Simulation summary

With r2SCAN+rVV10, we obtain for AlInCo4Fe2 (#166) a net magnetic moment of 1.30 μB/atom.
With rev-vdW-DF2, we obtain for MnBaAsCl (#8) a net magnetic moment of 0.00 μB/atom.
Calculations on Mn2Co (Fmmm) with optB86b-vdW yield a net magnetic moment of 1.18 μB/atom.
With r2SCAN, we obtain for L12 Co3Ti (at a pressure of 8 GPa) (remark: doubtful) a net magnetic moment of 0.70 μB/atom.
With LDA, we obtain for Cr2MnSb3 (P-3m1) a net magnetic moment of 1.28 μB/atom.
Calculations on MnTiCa2O6 (#123) with PBE (remark: not the ground state) yield a net magnetic moment of 0.30 μB/atom.
With PBE, we obtain for MnFeO3 (#148) a net magnetic moment of 0.20 μB/atom.
With LAK, we obtain for dimanganese antimonide (Mn2Sb) (#129) (collinear AFM, moments changing sign from one (110) plane to the next) a net magnetic moment of 0.33 μB/atom. In the lab, Mn2Sb (P4/nmm) shows a saturation moment per atom of 0.553 μB (polycrystal, SQUID magnetometry).
With PBEsol, we obtain for NiAlLa2O6 (#123) ((001)-plane biaxial strain: +1%, cell clamped out of plane) a net magnetic moment of 0.02 μB/atom.
With LDA, we obtain for MnRh2O4 (Fd-3m) a net magnetic moment of 0.00 μB/atom.
With PBE, we obtain for PbCo4Fe2Si (#166) (-0.5% biaxial strain parallel to (0001)) a net magnetic moment of 1.17 μB/atom.
With HSE06, we obtain for Zn2Mn6BN (#123) a net magnetic moment of 2.11 μB/atom.
With LDA, we obtain for L12 Fe3Pd (ferromagnetic order) a net magnetic moment of 2.11 μB/atom.
Calculations on VLi8O6 (#148) (+1.5% biaxial strain parallel to (0001)) with PBEsol yield a net magnetic moment of 0.07 μB/atom.
Calculations on Ni4Pd4CoFe3 (#25) with PBE yield a net magnetic moment of 1.19 μB/atom.
Calculations on NiCoRu2 (#123) (using the Fe2CoNi cell parameters) with rSCAN yield a net magnetic moment of 0.59 μB/atom.